Task: estimate the SCAN result for LuNi2B2C (space group I4/mmm).
Answer: atomic volume 10.3 Å^3/atom

Q: What does rev-vdW-DF2 give for Ag2Sn3 (space group P-3m1)?
A: The atomic volume is 26.0 Å^3/atom.

Task: estimate the SevenNet-l3i5 (machine-learned potential) result for BaAgC2 (space group P4/mmm).
Answer: atomic volume 19.1 Å^3/atom

Q: What does HSE12 give for TaNbZn (space group P4/nmm)?
A: The atomic volume is 17.2 Å^3/atom.

Q: What does r2SCAN give for Nb2WVC4 (space group Cm)?
A: The atomic volume is 10.7 Å^3/atom.

Q: What does MS1 give for HfTiAl6 (space group P-6m2)?
A: The atomic volume is 16.5 Å^3/atom.

Q: What does MS0 give for Ni3Sn-type La3Al?
A: The atomic volume is 30.3 Å^3/atom.

Task: estimate the LDA result for ordered Sn0.5Ge3.5C (space group I-4m2).
Answer: atomic volume 18.1 Å^3/atom

Q: What does r2SCAN give for HgIn4Sb4S (space group R3m)?
A: The atomic volume is 33.6 Å^3/atom.

When CaO (Fm-3m) is measured, the volume is 13.92 Å³/atom (298 K, diffraction).
Q: What does rigid-ion Morse (force field) give for CaO (space group F-43m)?
A: The atomic volume is 18.6 Å^3/atom.

Q: What does HSE12 give for SrZn3Ga (space group I4mm)?
A: The atomic volume is 20.8 Å^3/atom.

Q: What does PET-OMAD-S (machine-learned potential) give for Sr2Ir2GaGe (space group P4mm)?
A: The atomic volume is 22.5 Å^3/atom.

Q: What does PBEsol give for Ga4AlN4P (space group R3m)?
A: The atomic volume is 12.7 Å^3/atom.

Task: estimate the r2SCAN result for Cs2MgI4 (space group I4/mmm).
Answer: atomic volume 46.8 Å^3/atom

Task: estimate the LDA result for Al4Sn (space group I4/m).
Answer: atomic volume 18.2 Å^3/atom

Q: What does SevenNet-l3i5 (machine-learned potential) give for Ir3Ga (space group P4/mmm)?
A: The atomic volume is 14.6 Å^3/atom.

Task: estimate the r2SCAN+SOC result for Au4CuIn (space group C2/m).
Answer: atomic volume 17.1 Å^3/atom

Q: What does LDA give for Li2ZrCl6 (space group R-3)?
A: The atomic volume is 20.6 Å^3/atom.

Q: What does PET-OMAD-S (machine-learned potential) give for Nb4V2CuAu3 (space group Amm2)?
A: The atomic volume is 15.9 Å^3/atom.

Task: estimate the HSE06 result for TaNi2Si2 (space group I4/mmm).
Answer: atomic volume 12.6 Å^3/atom

Task: estimate the PBEsol result for BeGeP2 (space group I-42d).
Answer: atomic volume 17.3 Å^3/atom

Task: estimate the LDA result for VSe2 (space group R-3m) (remark: doubtful).
Answer: atomic volume 19.0 Å^3/atom

Task: estimate the LDA result for La2Cu2GeSn (space group P-6m2).
Answer: atomic volume 22.0 Å^3/atom

Task: estimate the PET-OMat-S+D3(BJ) (machine-learned potential) result for CsKS (space group F-43m).
Answer: atomic volume 39.2 Å^3/atom

Q: What does r2SCAN+D3(BJ)-ATM give for LiSbS2 (space group Pnma)?
A: The atomic volume is 21.9 Å^3/atom.

Q: What does PBEsol give for ScGa2AlN4 (space group P2/m)?
A: The atomic volume is 9.6 Å^3/atom.

Task: estimate the SCAN+rVV10 result for Mo2Se3Te (space group P-6m2).
Answer: atomic volume 21.7 Å^3/atom

Task: estimate the PBEsol0 result for NaO3At (space group R3c).
Answer: atomic volume 14.7 Å^3/atom

Task: estimate the r2SCAN result for ordered HgSe0.8Te0.2 (space group R-3m).
Answer: atomic volume 24.5 Å^3/atom

In the lab, VO2 (Pnma) shows a volume of 11.21 Å³/atom (diffraction).
Q: What does HISS give for paramontroseite VO2?
A: The atomic volume is 10.7 Å^3/atom.

Measurements on unstrained SiO2 (C2221) find a volume of 15.08 Å³/atom (diffraction).
Task: estimate the rigid-ion Morse (force field) result for orthorhombic tridymite (SiO2) (space group C2221) (-1% biaxial strain in the (100) plane).
Answer: atomic volume 14.8 Å^3/atom

Q: What does HSE06 give for Sr2GeO4 (space group I4/mmm)?
A: The atomic volume is 13.0 Å^3/atom.